Calculated properties

1. AuMg$_3$ in P6$_3$/mmc, No. 194: DFT (PBE) volume per atom 20.5 A^3/atom; vs experiment: volume 19.72 Å³/atom (diffraction)
2. CoMnO4 in I41md: r2SCAN+U volume per atom 8.9 A^3/atom
3. LaH$_2$I in P-3m1, No. 164: DD-r2SCANH with spin-orbit coupling computed E$_{gap}$ 3.54 eV
4. MnCo$_2$NaO$_6$ in Cm, No. 8: r2SCAN+U maximum on-site magnetic moment 2.62 μ_B, μ_0M_s 0.00 T, energy change from FM to the most stable non-FM ordering -6 meV per magnetic atom
5. Li2TlGaO4 in I-42m: DFT (r2SCAN) volume per atom 11.9 A^3/atom
6. Os$_2$TaZr in Pm-3m, No. 221: DFT (r2SCAN) calculated density 16.25 g/cm³, E$_{compound}$ − E$_{competing}$ phases 73 meV atom⁻¹, energy of cohesion 7.91 eV/atom, DOS(E$_F$) 0.87 per eV per atom
7. TaBaLiS$_4$ in I-4, No. 82: DFT (r2SCAN) computed E$_{gap}$ 2.51 eV
8. YHfO2N in P212121: DFT (r2SCAN) calculated density 8.12 g/cm³, E$_{compound}$ − E$_{competing}$ phases 54 meV atom⁻¹, energy of cohesion 7.31 eV/atom
9. NdNiGa2 in Cmmm: DFT (PBE) volume per atom 19.3 A^3/atom; vs experiment: volume 19.02 Å³/atom (diffraction)
10. AlSiTe3 in P-31m: r2SCAN+rVV10 K$_0$ 30 GPa
11. Pt$_2$YbSi in Cmcm, No. 63, treated as non-magnetic: DFT (r2SCAN) computed E$_{gap}$ 0.00 eV
12. TaTiB$_4$ in P6/mmm, No. 191: DFT (PBE) volume per atom 8.9 A^3/atom
13. cubic BiK$_3$: r2SCAN+rVV10 ΔH$_f$ -0.51 eV/atom; vs experiment: BiK3 (P63/mmc): formation enthalpy -226.4 kJ/mol
14. Nb$_2$TiNd$_2$O$_{10}$ in P2$_1$/c, No. 14: r2SCAN+rVV10 rigidity modulus 62 GPa, Young's modulus of elasticity 167 GPa
15. Ti$_3$PO$_2$ in Cmcm, No. 63: DFT (PBE) K$_0$ 172 GPa
16. NaCu3Co4O12 in Im-3: DFT (r2SCAN) ΔH$_f$ -1.05 eV/atom